OFR2 predicts that CdI2-type zirconium diselenide (remark: without LO-TO splitting) has an ω_max(Γ) of 251 cm-1.
Experimentally, PdGa (P213) has a = 4.897 Å (295 K, diffraction). BEEF-vdW predicts that B20 PdGa has a unit cell dimension a of 5.006 Å.